Simulation summary

trigonal Mg3O2Se in P-3m1, no. 164 by LDA (VWN) → calculated band-gap energy 0.00 eV
cubic Ba2O6TiZr in Fm-3m, no. 225, P = 10 GPa by hybrid DFT (HSE06) → calculated band-gap energy 3.98 eV; vs measured: Ba2O6TiZr (alloy, Pm-3m) at ambient pressure: band gap = 3.3 eV (diffuse reflectance)
tetragonal Al4Ni3Pt in P4/mmm, no. 123, (100) biaxial strain, ε = +2% by DFT (PBE) → calculated band-gap energy 0.00 eV
orthorhombic BiO4Ta in Pmn2_1, no. 31 by PBE0@PBE → calculated band-gap energy 4.23 eV; vs measured: BiO4Ta (phase not stated): band gap = 2.6 eV
cubic Al4CdMgO8 in F-43m, no. 216 by DFT (PBE) → calculated band-gap energy 3.50 eV
cubic CaO3Ti by hybrid DFT (HSE06) → calculated band-gap energy 3.28 eV; vs measured: CaO3Ti (orthorhombic perovskite, Pnma): band gap = 3.62 eV (powder, 300 K, UV-vis diffuse reflectance)
h-BN in P63/mmc, +1% biaxial strain in the (0001) plane by DFT (LDA) → calculated band-gap energy 3.32 eV; vs measured: unstrained BN (hexagonal, P63/mmc): band gap = 6.4 eV (approximate)
rhombohedral Ba2BiO6Ta, (10-10) biaxial strain, ε = -1.5% by PBE0@PBE → calculated band-gap energy 4.08 eV; vs measured: Ba2BiO6Ta (R-3): band gap = 3.2 eV (film, 40 nm, optical absorption)
Ru2RhNiAl4 in R-3m, -1% uniaxial strain along [0001] by SCAN → calculated band-gap energy 0.00 eV
HfS2, 2D sheet by WC → calculated band-gap energy 1.21 eV
monoclinic Bi2Sb2Se3Te3 in Pm, no. 6, (001) biaxial strain, ε = -1% by hybrid DFT (HSE06) → calculated band-gap energy 0.46 eV
trigonal GeSb3ScTe7 in P3m1, no. 156 by DFT (LDA) → calculated band-gap energy 0.40 eV
cubic Br6K2Se in Fm-3m, no. 225, (001) biaxial strain, ε = +2.25% by HSE06@PBE → calculated band-gap energy 2.42 eV
monoclinic GeO8Si2Zr in P2/m, no. 10, (100) biaxial strain, ε = +1% by PBE0@PBE → calculated band-gap energy 4.21 eV
rock-salt AlN, (001) biaxial strain, ε = -1% by GW (G₀W₀@LDA) → calculated band-gap energy 5.82 eV; vs measured: unstrained AlN (P63mc): band gap = 6.28 eV
rhombohedral CHfSeZr in R3m, no. 160, (0001) biaxial strain, ε_∥ = +2.4%, ε_⊥ = 0 by DFT (PBE) → calculated band-gap energy 0.00 eV
orthorhombic Hg2S2SeZn in Imm2, no. 44, constrained to the Cd2ZnS2Se lattice by vdW-DF-cx → calculated band-gap energy 0.15 eV
AgI-IV, (001) biaxial strain, ε = -1.5% by PBE+D3 → calculated band-gap energy 1.31 eV; vs measured: unstrained AgI (cubic): band gap = 2.8 eV
hexagonal Co2Ti in P6_3/mmc, no. 194 by DFT (PBE) → calculated band-gap energy 0.00 eV
cubic Cs2F6Si in Fm-3m, no. 225, constrained to the Tl2SiF6 lattice by PBE0@PBE → calculated band-gap energy 10.96 eV
PbCdSeTe in Amm2, at 8 GPa by DFT (PBEsol) → calculated band-gap energy 0.00 eV
MgZn4O5 in I-4, +2% biaxial strain in the (001) plane by HSE06@PBE → calculated band-gap energy 2.87 eV; vs measured: Zn0.8Mg0.2O (alloy, wurtzite, P63mc): optical gap = 3.75 eV (film, 300 K, nominal composition, Mg fraction 0.1725 by EDX, Tauc plot of absorption)
hexagonal O3Y2 in P6/mmm, no. 191, P321 before optimization by HSE06@PBE → calculated band-gap energy 3.60 eV; vs measured: O3Y2 (Ia-3): band gap = 5.6 eV (approximate value)
GaN, (11-20) biaxial strain, ε_∥ = +3%, ε_⊥ = 0 by PBE+D3 → calculated band-gap energy 1.24 eV; vs measured: unstrained GaN (wurtzite, P63mc): band gap = 3.42 eV (300 K)
Th3Si2 in P4/mbm, -2% biaxial strain in the (100) plane by DFT (PBEsol) → calculated band-gap energy 0.00 eV
rhombohedral MgPbSSe in R3m, no. 160, (11-20) biaxial strain, ε = -1.6% by HSE06@PBE → calculated band-gap energy 1.21 eV
SrNbO3 in P4/mbm, +0.8% uniaxial strain along [001] by optB88-vdW → calculated band-gap energy 0.00 eV
TiSiC2 in P-4m2 by PBE0 → calculated band-gap energy 2.33 eV
monoclinic PdPtS2Se2 in P2_1, no. 4 by rev-vdW-DF2 → calculated band-gap energy 0.15 eV
monoclinic AsIn6P5 in Cm, no. 8, ε = +2% along [001], all other strain components zero by HSE06@PBE → calculated band-gap energy 1.02 eV
CdMgSSe in P3m1 by DFT (PBEsol) → calculated band-gap energy 1.29 eV
NaCl-type CsI, (111) biaxial strain, ε = +2% by HSE06@PBE → calculated band-gap energy 4.87 eV; vs measured: unstrained CsI (phase not stated): band gap = 6.2 eV (Tl-activated, approximate)